Computed values

orthorhombic lithium samarium germanide Li2Sm2Ge3 (space group Cmcm)
functional: r²SCAN
volume: 19.9 Å³/atom
measured: volume 19.75 Å³/atom (200 K, diffraction)

monoclinic calcium zinc bismuth arsenide Ca2ZnBiAs (space group P2_1/m)
functional: r2SCAN+rVV10
volume: 28.0 Å³/atom

PtAlO2 (space group P63/mmc)
functional: r²SCAN
volume: 10.4 Å³/atom

trigonal cesium sodium neptunium chloride Cs3Na2NpCl9 (space group P-3m1)
functional: r2SCAN+rVV10
volume: 30.8 Å³/atom

tetragonal intermetallic Sc5Zr4 (space group I4/mmm)
functional: r²SCAN
volume: 24.0 Å³/atom

defect stannite ZnGa2Se4
functional: r²SCAN
volume: 24.1 Å³/atom

rhombohedral intermetallic BaAu12Al6 (space group R-3m)
functional: r²SCAN
volume: 19.0 Å³/atom

orthorhombic barium neptunium oxide Ba2Np2O7 (space group Imma)
functional: r2SCAN+U
volume: 17.1 Å³/atom

cubic Cu13MnGe3S16 (space group P-43n)
functional: r²SCAN
volume: 17.6 Å³/atom

orthorhombic barium cobalt silicide BaCoSi2 (space group Pmmn)
functional: r²SCAN
volume: 20.2 Å³/atom

orthorhombic potassium magnesium gold telluride KMgAuTe2 (space group Cmme)
functional: r2SCAN+rVV10
volume: 32.1 Å³/atom

tetragonal intermetallic VCr3Pd12 (space group P4/mmm)
functional: r²SCAN
volume: 14.7 Å³/atom